Calculated properties

α-quartz BeF$_{2}$
functional: SevenNet-l3i5 (machine-learned potential)
remark: without LO-TO splitting
highest optical phonon frequency at Γ: 821 cm⁻¹

Ga2Se3 (P6122), at 6 GPa
functional: RPBE
hole conductivity effective mass (directional harmonic mean): 0.562 m₀

Au2Bi (Fd-3m)
functional: DFT-PBEsol
mean atomic volume: 20.9 Å³/atom
measured: volume = 20.87 Å³/atom (diffraction)

monoclinic ordered Sn$_{0.5}$Si$_{0.5}$O$_{2}$ (P2$_{1}$/c, #14), under 5 GPa pressure
functional: PET-OMAD-S+D3(BJ) (machine-learned potential)
mean atomic volume: 9.5 Å³/atom